First-principles data

CsTaTeO6 (space group Imma) (temperature: 300) was studied in Boltzmann equation in PET-MAD, on a structure that the potential relaxed and DFT didn't, where its relative coherence contribution to the lattice thermal conductivity at 300 K (BTE, machine-learned potential) equals 8 %, its four-phonon scattering rate normalized to the total rate for heat-carrying phonons at 300 K (BTE with MLP force constants) equals 11 % and its phonon mean free path at 50% cumulative lattice thermal conductivity at 300 K (BTE, machine-learning potential) equals 15.8 nm.
rhombohedral Li₂Mg₂O₃ (space group No. 166) was studied in HSE06 hybrid DFT, where its theoretical Eg (direct) equals 6.66 eV and its crystal density equals 3.04 g/cc.
Within phonons alone in r²SCAN, at 300 K, Cu3Au-type InPt₃ is found to have a mean free path of conduction electrons at 300 K with the r2SCAN meta-GGA of 5.8 nm.
Within DFT (PBEsol), trigonal Bi₄KPd₃ (space group No. 164) is found to have a crystal density of 9.35 g/cc and a N(EF) of 0.44 per eV per atom.
rhombohedral In₂P₂Sr (space group No. 166) was studied in r2SCAN meta-GGA, where its DOS effective mass of electrons mde equals 0.11 mₑ, its electron effective mass in the lightest direction equals 0.09 mₑ, its largest principal value of the conduction-band effective mass tensor equals 0.13 mₑ, its splitting between the lowest and next conduction bands at the conduction band minimum equals 1.05 eV, its density of states effective mass of holes mdh equals 0.29 mₑ and its hole effective mass in the lightest direction equals 0.08 mₑ.
trigonal Cl₃NbS₃Ta₂ (space group No. 156) (temperature: 300) was studied in Boltzmann equation in r²SCAN+rVV10, where its Tr(κL)/3 at 300 K from DFT (r2SCAN) and the Boltzmann transport equation equals 47.96 W/mK and its fraction of the phonon thermal conductivity carried by interband tunneling at 300 K (r2SCAN BTE) equals 0.0 %.
When Na2O (Fm-3m) is measured, the volume is 14.25 Å³/atom (diffraction). Within rev-vdW-DF2, Na2O (space group Fm-3m) is found to have an average volume per atom of 14.2 Å³ per atom.
perovskite NNdO₂Ti was studied in r²SCAN, of the electrons alone, at long wavelengths, where its optical index n equals 2.918 and its Δn equals 0.607.
orthorhombic BeCl₄Li₂ (space group No. 31) was studied in r²SCAN, of the electrons alone, at long wavelengths, where its optical index n equals 1.565 and its Δn equals 0.011.
Within a learned potential, at 300 K with vibrations, on a structure that the potential relaxed and DFT didn't, tetragonal LuZn₁₂ (space group No. 139) is found to have a volume at 300 K from a machine-learned potential including vibrational effects of 15.62 Å³ per atom.
Within r²SCAN+rVV10, KZnAs (space group P63/mmc) is found to have a frequency of the lowest Γ-point optical mode of 51 cm⁻¹ and a wavenumber of the highest vibrational mode at the Brillouin zone center with TO–LO splitting of 272 cm⁻¹.
KOs2Si2 (space group I4/mmm) was studied in r2SCAN meta-GGA, where its magnetization M equals 0.00 Bohr magnetons per atom.
tetragonal ClF₆GeK₃ (space group No. 127) was studied in r2SCAN meta-GGA, where its formation energy per atom equals -2.84 eV per atom.
triclinic As₇CsK₂P₄ (space group No. 1) was studied in HSE06 hybrid DFT, where its theoretical energy gap equals 2.25 eV.
Within HSE06 hybrid DFT, Sr2AgBiSe4 (space group Cmmm) is found to have a theoretical Eg (direct) of 2.10 eV.
tetragonal HfMgN₂ (space group No. 141) (temperature: 300) was studied in Boltzmann equation in PET-MAD (on a structure that the potential relaxed and DFT didn't), where its average κL at 300 K (MLIP, BTE) equals 16.00 W/mK, its κL along the highest-κL direction (BTE, MLIP, 300 K) equals 16.30 W/mK, its smallest principal value of the MLIP-based BTE lattice thermal conductivity tensor at 300 K equals 15.9 W/mK, its κL anisotropy (max/min) at 300 K from the phonon BTE with an ML potential equals 1.02, its direction-averaged LTC in the isotopically pure limit at 300 K (MLP-based phonon BTE) equals 16.30 W/mK and its mean relative phonon linewidth at 300 K (BTE, machine-learning potential) equals 1.5 %.